Computed values

In the lab, NbNi3 (Pmmn) shows a volume of 12.44 Å³/atom (diffraction). According to MS-PBEl, NbNi$_3$ (space group Pmmn) has a mean atomic volume of 12.0 A^3/atom.
At the r²SCAN level, ordered SrSe$_{0.75}$Te$_{0.25}$ (space group I4/mmm) (in the Ba$_4$Se$_3$Te lattice) shows a static dielectric constant of 21.4.
According to r2SCAN+D3(BJ), ScIn$_3$Se$_4$Te$_2$ (space group Cm) has an E$_f$ of -0.86 eV/atom.
At the MACE-MPA-0 (machine-learned potential) level, HfTiMnIr (space group P4mm) shows an arithmetic mean of the Voigt and Reuss shear moduli of 77.59 GPa, an E$_{VRH}$ of 202.2 GPa, an elastic tensor component C$_{11}$ of 279.4 GPa, an elastic tensor component C$_{12}$ of 105.5 GPa, an elastic tensor component C$_{13}$ of 123.5 GPa and an elastic tensor component C$_{33}$ of 277.1 GPa.
According to HSE, CaLaAl$_2$Si$_2$ (space group P$\bar{3}$m1) has a computed VBM–CBM gap of 0.00 eV.
At the HSE level, La2PtCu (space group Amm2) (-3.6% biaxial strain in the (100) plane, other dimensions held) (remark: without LO-TO splitting) shows a highest-frequency Γ mode without LO–TO splitting of 155 cm⁻¹.
At the mTASK level, In2GaAlO6 (space group P-6m2) (+1.6% biaxial strain in the (0001) plane) shows a computed minimum direct band gap of 3.750 eV.
At the AM05 level, antiperovskite Sc3InN (space group Pm-3m) shows a density of electronic states g(E) within roughly 0.4 eV on either side of the Fermi level of 0.459 states/eV per atom.
At the SevenNet-0 (machine-learned potential) level, La$_4$O$_4$TeS (space group Cmmm) shows a bulk modulus B of 70 GPa.
At the PET-OMat-S (machine-learned potential) level, HfZrSSe$_2$Te (space group P1) (remark: doubtful: it includes the strain energy of another functional's geometry) shows an E$_f$ of -1.27 eV/atom.
According to GGA-PBEsol, AgRhGeS$_4$ (space group Imma) has a mean atomic volume of 18.3 A^3/atom.
At the vdW-DF2 level, half-Heusler HfIrSb (space group F-43m) shows an E$_f$ of -0.79 eV/atom.